1. TiIr3O8 (C2/m), [010] axis strained by +3.6%, remaining dimensions unchanged: GGA-PBE DOS near EF (about ±0.4 eV) 0.446 states/eV per atom, strain energy Es 21.50 meV atom⁻¹, uniaxial stress (tension positive) 17.05 GPa
2. Mo3C2 (Pnma): GGA-PBE formation energy per atom -0.07 eV atom⁻¹ [lab value: Mo3C2 (phase not stated): formation enthalpy = -64 kJ/mol]
3. MnFe2Co (Cmmm), +1.5% biaxial strain in the (100) plane: GGA-PBEsol volume per atom 11.0 Å^3/atom
4. PdCu5 (C2/m): PET-OMAD-S (machine-learned potential) volume per atom 12.0 Å^3/atom
5. paraelectric LN, under an applied pressure of 1.5 GPa: LDA me* 0.58 m_0
6. Mg3ZnO4 (Pm-3m), -4.5% [111] uniaxial strain: rigid-ion Morse (force field) volume per atom 9.2 Å^3/atom
7. TlGaO2 (P4mm): rev-vdW-DF2 volume per atom 18.2 Å^3/atom
8. ZrTiTe4, sheet, biaxial in-plane strain ε = +1.2%: r2SCAN+D3(BJ)-ATM strain energy Es 2.641 meV atom⁻¹, mean in-plane 2D stress (positive = tensile) 0.778 N/m
9. GaBNAs (P-6m2): r2SCAN+D4 volume per atom 17.5 Å^3/atom
10. Mg3CdN (Pm-3m): SevenNet-0 (machine-learned potential) incompressibility 64 GPa
11. RuCuAl (I4mm): GGA-PBEsol DOS near EF (about ±0.2 eV) 1.004 states/eV per atom, mean magnitude of the group velocity on the Fermi surface 2.861 10⁵ m/s
12. Y3Sc4InN8 (Pm): MACE-MPA-0 (machine-learned potential) minimum optical phonon frequency ω_min at the Γ point (imaginary modes negative) 98.87 cm⁻¹
13. Al2PSb (P-4m2): PET-OMAD-S (machine-learned potential) minimum optical phonon frequency ω_min at the Γ point (imaginary modes negative) 93.17 cm⁻¹
14. AgInOS (P3m1), at 2 GPa: GGA-PBE relative volume change -2.806 %
15. LiCrS2 (C2/m), under biaxial strain of -0.8% in the (001) plane: HSE06 max. atomic spin moment ms 2.965 Bohr magnetons [lab value: unstrained LiCrS2 (phase not stated): ordered moment = 2.26 μB (for Cr, 4.2 K)]
16. argutite (germania), -0.75% [001] uniaxial strain: GGA-PBEsol volume per atom 9.4 Å^3/atom [lab value: unstrained GeO2 (P42/mnm): volume = 9.26 Å³/atom (diffraction)]